First-principles data

| formula | symmetry | experimental value | theory | result |
|---|---|---|---|---|
| AuCu3-type TmPt3 | - | a = 4.042 Å (ordered Cu3Au type) | revTPSS | lattice constant a 4.032 Å |
| zinc-blende CuI | - | a = 6.043 Å (sphalerite, 298 K) | PBE0 | lattice constant a 6.090 Å |
| CaBi2 | Cmcm | a = 4.697, b = 17.069, c = 4.613 Å (diffraction, on the paper's own axes) | revTPSS | lattice constant a 4.758 Å; lattice constant b 16.928 Å; lattice constant c 4.521 Å |
| fcc Cu | - | a = 3.61 Å (fcc, 298 K) | rev-vdW-DF2 | lattice constant a 3.608 Å |